Formula & Symmetry & Theory & Calculated widest band gap in the vicinity of the Fermi level [eV] & Calculated energy gap between occupied and unoccupied states [eV] & experimental value \\
\hline
GaS (gallium sulfide) & R-3m & DFT (r2SCAN) & 1.991 & 1.991 & GaS (3-layer polytype, R-3m): band gap 2.55 eV (film, room-temperature photoluminescence) \\